Calculations on Cs2NaCrCl6 in Fm-3m (double counting: following, kelvin: 600) with PBEsol+DMFT at 600 K yield a mean persistent Cr moment (DMFT) of 3.0 Bohr magnetons.
Calculations on ZrVSi in Pnma with DFT (PBE) yield a mean atomic volume of 16.4 A^3/atom. In experiments on ZrVSi (P4/nmm), the volume is 16.41 Å³/atom (diffraction).
With optB86b-vdW, we obtain for RuSiI in P4/nmm a formation energy from the elements of -0.01 eV atom⁻¹.
Calculations on LiVOF in P4/mmm (transition: Néel) with PBE+U linear response, mean field yield a mean-field Néel temperature T_N from linear-response theory of 407 K.